Simulation summary

We ran PET-OMAD-S (machine-learned potential) on luzonite Cu3AsS4 and found that its Hill-averaged shear modulus GH is 28.78 GPa, its E_Hill is 77.32 GPa, its second-order elastic constant C11 is 105.6 GPa, its second-order elastic constant C12 is 71.36 GPa, its second-order elastic constant C13 is 70.86 GPa and its second-order elastic constant C33 is 103.5 GPa. In experiments on Cu3AsS4 (phase not stated), the shear modulus is 47.5 GPa (298 K, ultrasound) and the Young's modulus is 132 GPa (298 K).
We ran DFT-HSE06 on CaCd3 (Pm-3m, no. 221) and found that its electronic density of states near the Fermi level (within about 0.2 eV) is 0.474 states/eV per atom and its mean magnitude of the group velocity on the Fermi surface is 9.057 10⁵ m/s.
When InAlZn2 (P4/mmm, no. 123) is calculated with optB88-vdW, the formation energy from the elements is 0.10 eV per atom.
When Hg3Ga3Sb2AsTe3 (Cm, no. 8) is calculated with optB88-vdW (remark: doubtful: it includes the strain energy of another functional's geometry), the enthalpy of mixing ΔH_mix from the R3m end members HgGaSbTe and HgGaAsTe is -0.870 meV atom⁻¹.
When Ta3Zn (Pm-3n, no. 223) is calculated with DFT-PBEsol, the density is 15.12 g/cc, the average distance from each atom to its closest neighbor is 2.631 Å, the length of lattice vector a is 5.112 Å and the average Ta-site bond length (14 nearest neighbors) is 2.970 Å.
We ran HISS on HgZn2SeTe2 (Imm2, no. 44) and found that its V/N is 28.5 A^3/atom.
When NiCo2SiGe (P-6m2, no. 187) is calculated with DFT-HSE06, the lowest optical phonon frequency at Γ (imaginary shown as negative) is 86.62 1/cm.
When MgPbS2 (C2/m) is calculated with DFT-PBEsol, the CBM effective mass is 0.29 m_e.
When tetragonal perovskite lead titanate (under uniaxial strain of -3.6% in the [100] direction) is calculated with LAK, the computed smallest direct gap is 3.184 eV.
When RbKPo (I-4m2, no. 119) is calculated with DFT-PBEsol, the V/N is 50.4 A^3/atom.
When Ca2HgF6 (Immm, no. 71) ((001)-plane biaxial strain: -1.2%) is calculated with DFT-PBEsol (remark: without LO-TO splitting), the ω_max(Γ) is 375 1/cm.
When In2BNP2 (Cm, no. 8) is calculated with DFT-HSE06, the formation energy from the elements is -0.10 eV per atom.
When RbMg4Sb3 (P4/mmm) (at 4 GPa) is calculated with vdW-DF2, the computed electronic band gap is 0.80 eV.
We ran DFT-PBEsol on Cu3Ni (P63/mmc, no. 194) (lattice parameters set to Cu3Al values) and found that its electronic density of states near the Fermi level (within about 0.2 eV) is 0.530 states/eV per atom.
When In4AlN5 (Imm2, no. 44) (under uniaxial strain of +1.2% in the [010] direction) is calculated with SevenNet-l3i5 (machine-learned potential), the lowest optical phonon frequency at Γ (imaginary shown as negative) is 79.12 1/cm.
We ran DFT-r2SCAN on Ti3C2Ge MAX phase (under biaxial strain of +1.6% in the (0001) plane, other dimensions fixed) and found that its ρab (phonon-limited, 300 K) is 17.21 μΩ-cm, its ρc (phonon-limited, 300 K) is 23.93 μΩ-cm, its λep is 0.289 and its conduction-electron mean free path at 300 K is 8.872 nm. In the lab, unstrained Ti3C2Ge (MAX phase, P63/mmc) shows a resistivity of 28 μΩ cm (300 K, residual resistivity ratio 5.6). In the lab, unstrained Ti3C2Ge (P63/mmc) shows a resistivity of 26 μΩ cm (295 K).
When Ta3W2Mo (Cmm2) is calculated with DFT-r2SCAN, the V/N is 16.8 A^3/atom.
When TaPO5 (P4/nmm, no. 129) (pressure: 10 GPa) is calculated with DFT-HSE06, the computed smallest direct gap is 5.998 eV.
When Ba7CaO8 (P-6m2, no. 187) is calculated with rigid-ion Morse (force field), the bulk modulus B is 59 GPa.
We ran DFT-PBEsol on AgHg2InSe4 (Cm, no. 8) and found that its formation energy from the elements is -0.27 eV per atom.
We ran r²SCAN+rVV10 on WSSe (C2/m) and found that its V/N is 19.3 A^3/atom.
When HfSnPtSe6 (P312, no. 149) is calculated with BEEF-vdW, the computed electronic band gap is 0.74 eV.
We ran DFT-HSE06 on Ta3VMo2 (P4/mmm, no. 123) and found that its formation energy from the elements is -0.13 eV per atom.
We ran DFT-r2SCAN on YScGe2O7 (C2, no. 5) ((001)-plane biaxial strain: -1.6%) (remark: without LO-TO splitting) and found that its ω_max(Γ) is 933 1/cm.
We ran optB88-vdW on Hg4S3Te (Pmn21, no. 31) and found that its formation energy from the elements is -0.40 eV per atom.
When VPt4 (I4/m, no. 87) is calculated with DFT-HSE06, the electronic density of states near the Fermi level (within about 0.2 eV) is 0.801 states/eV per atom.
We ran DFT-r2SCAN on potassium peroxide (KO) (P63/mmc, no. 194) and found that its formation energy from the elements is -1.13 eV per atom. When K2O2 (Cmce) is measured, the formation enthalpy is -495.8 kJ/mol, or -1.285 eV/atom (298 K).
When Ca3N2 (C2/m) is calculated with DFT-PBEsol, the lowest optical phonon frequency at Γ (imaginary shown as negative) is 79.43 1/cm.
When SnPbGe3Si3 (Pm) (+1% biaxial strain in the (001) plane) is calculated with DFT-r2SCAN, the maximum first-shell bond length around lead is 2.834 Å and the perpendicular strain ε⊥ along the (001) normal is -0.477 %.
We ran DFT-r2SCAN on calcium orthostannate (Ca2SnO4) (Pbam, no. 55) and found that its length of lattice vector a is 5.745 Å, its unit cell dimension b is 9.713 Å, its cell parameter along the c axis is 3.266 Å, its density is 4.790 g/cc, its average distance from each atom to its closest neighbor is 2.154 Å and its average bond length from Ca to its 7 closest atoms is 2.438 Å. Measurements on it find a = 5.75, b = 9.699, c = 3.266 Å (orthorhombic Pb2PtO4-type, powder XRD, on the paper's own axes).
When B2 RhZn (lattice parameters set to RhAl values) is calculated with DFT (LDA), the electronic density of states near the Fermi level (within about 0.2 eV) is 0.770 states/eV per atom, the mean magnitude of the group velocity on the Fermi surface is 4.767 10⁵ m/s, the ħω_p (directional average) is 7.254 eV and the direction-averaged ρλ is 7.167 10⁻¹⁶ Ω m².
We ran r²SCAN+D3(BJ) on cadmium titanate (CdTiO3) (R3c, no. 161) (remark: without LO-TO splitting) and found that its ω_max(Γ) is 800 1/cm. Measurements on CdTiO3 (R-3) find a highest zone-centre phonon of 694 cm⁻¹ (powder, Raman spectroscopy).